{"formula": "magnesium dititanate (MgTi2O5)", "sg": "Cmcm", "case": "temperature: 300", "xc": "Boltzmann equation in PET-MAD, on a structure that the potential relaxed and DFT didn't", "fractional contribution of the wave-like channel to κ_ph at T = 300 K from the BTE using a machine-learning potential (MLP) [%]": 9.22, "Γ_4ph/Γ_total of heat-carrying modes (300 K, BTE, ML potential) [%]": 8.6, "phonon mean free path at which the normalized cumulative κ_L reaches 0.5 (BTE with an MLFF, T = 300 K) [nm]": 41.3, "κ_L along a at 300 K (MLIP, BTE) [W m-1 K-1]": 9.73, "MLIP-BTE κ_l ∥ b at 300 K [W m-1 K-1]": 7.64, "κ_L along c at 300 K (MLIP-BTE) [W m-1 K-1]": 6.66}
{"formula": "Ag2BaGeS4", "sg": "I-42m", "xc": "r2SCAN+rVV10", "ΔE_f [eV per atom]": -0.9}
{"formula": "Bi6TeO12", "sg": "R-3", "xc": "r2SCAN+rVV10", "largest longitudinal-mode acousto-optic figure of merit [10⁻¹⁵ s³/kg]": 28.00, "highest value of the Brillouin figure n⁷p²/(ρv) [10⁻⁹ m² s/kg]": 577.5, "pressure derivative of the average refractive index (dn/dP) [10⁻³ per GPa]": 10.79, "max. stress optical coefficient (SOC) [per TPa]": 54.26}
{"formula": "CaPrSi3", "sg": "Cmcm", "case": "(131) surface", "xc": "r²SCAN", "E_surf [J/m2]": 0.7}
{"formula": "Ca2Li2Sn3", "sg": "Cmcm", "xc": "r²SCAN", "incompressibility [GPa]": 36}
{"formula": "ordered CaCdTe0.5Se1.5", "sg": "C2", "xc": "HSEsol, of the electrons alone, at long wavelengths", "birefringence": 0.033, "index of refraction (n)": 2.191}
{"formula": "AuPt6Sb", "sg": "Fm-3m", "xc": "rev-vdW-DF2", "volume per atom [Å³ per atom]": 16}
{"formula": "CoNiS4", "sg": "P2_1/c", "xc": "r²SCAN", "magnetization M [μB per atom]": 0.2}
{"formula": "lanthanum copper oxysulfide (LaCuOS)", "sg": "P4/nmm", "xc": "HSE", "calculated smallest direct band-gap energy E_g,dir [eV]": 2.89, "calculated band gap with SOC [eV]": 2.89, "lab value": "band gap = 3.14 eV (tetragonal, direct), band gap = 3.1 eV"}
{"formula": "La4N2O", "sg": "R-3m", "xc": "r2SCAN, from the optical spectrum", "Drude plasma energy ħω_p [eV]": 3.27}
{"formula": "AlBiCdTe", "sg": "R3m", "case": "temperature: 900, bands: hse06, carriers: electrons, doping: 19", "xc": "AMSET without the carriers' screening of phonons (r2SCAN's bands fitted to HSE06's, without spin-orbit coupling)", "relative contribution of polar optical phonons to electron scattering in the pure crystal at 900 K [%]": 89, "polar optical phonon scattering rate of electrons in the pure crystal at 900 K [per ps]": 25.0, "n-type Seebeck coefficient S (10¹⁹ cm⁻³, 900 K, AMSET) [μV/K]": -106}
{"formula": "CaV2O6", "sg": "C2/m", "xc": "r2SCANh, of the electrons alone, at long wavelengths", "birefringence": 0.199, "index of refraction (n)": 1.881}
{"formula": "barium aluminum oxide (BaAl2O4)", "sg": "P6_322", "xc": "HSE", "calculated VBM–CBM gap [eV]": 5.6, "lab value": "BaAl2O4 (P63): band gap = 5.8 eV (approximate)"}
{"formula": "beta-O4TeV", "xc": "r2SCAN+U", "shear modulus G [GPa]": 30, "elastic modulus (E) [GPa]": 71}
{"formula": "Ho2RuZn3", "sg": "R-3m", "xc": "r²SCAN", "r2SCAN superconducting coherence length in the clean limit [nm]": 1005, "intrinsic London penetration depth calculated with r²SCAN [nm]": 51, "λ⟨ω²⟩ (r2SCAN) [meV²]": 82, "ω_ln [meV]": 11.5}
{"formula": "O4SnV", "sg": "Cmmm", "xc": "r2SCAN+U", "phonon mean free path at 50% cumulative lattice thermal conductivity at 300 K (BTE, r2SCAN+U) [nm]": 33.8, "four-phonon contribution to the total scattering rate of heat-carrying phonons at 300 K (BTE, r2SCAN+U) [%]": 5.4}
{"formula": "ordered Mg0.25Cd0.5Zn0.25Se", "sg": "I-42m", "case": "temperature: 600, bands: hse06, carriers: electrons, doping: 19", "xc": "perturbation theory (r2SCAN)", "high-frequency dielectric constant used as input to AMSET": 5.8}
{"formula": "GaO6Sc3", "sg": "R-3", "xc": "r²SCAN", "r2SCAN-BTE phonon thermal conductivity at 300 K, maximised over all directions [W m-1 K-1]": 13.08, "lattice thermal conductivity enhancement on isotopic purification at 300 K (r2SCAN) [%]": 0.25}
{"formula": "irarsite (AsIrS)", "sg": "P2_13", "xc": "r²SCAN", "lightest principal electron mass [m₀]": 0.71, "effective electron mass m_n* in the direction of largest mass [m₀]": 0.71, "interband spacing to the next-higher band at the electron band edge [eV]": 0.58, "minimum CB to CB+1 separation ΔE_min around the CBM [eV]": 0.41, "splitting between the spin-up and spin-down conduction band minima [eV]": 0.00, "hole effective mass in the lightest direction [m₀]": 0.63}
{"formula": "Cd3MnTe4(010) surface", "sg": "Pmm2", "xc": "r²SCAN", "E_surf [J/m2]": 0.3}
{"formula": "Mo3Ta", "sg": "Pm-3n", "xc": "r²SCAN", "volume per atom [Å³ per atom]": 16}
{"formula": "MnNi7", "sg": "Fm-3m", "xc": "r²SCAN", "incompressibility [GPa]": 205}
{"formula": "hexagonal C40 titanium disilicide", "xc": "r²SCAN", "ΔE_f [eV per atom]": -0.5, "lab value": "TiSi2 (Fddd): formation enthalpy = -170 kJ/mol (give or take 0.029, by high-temperature calorimetry)"}
{"formula": "N3Ti4Zn", "sg": "Cmcm", "xc": "a learned potential, Reuss's bound at 300 K, on a structure that the potential relaxed and DFT didn't", "MLFF Reuss bound on the bulk modulus at T = 300 K [GPa]": 190.1}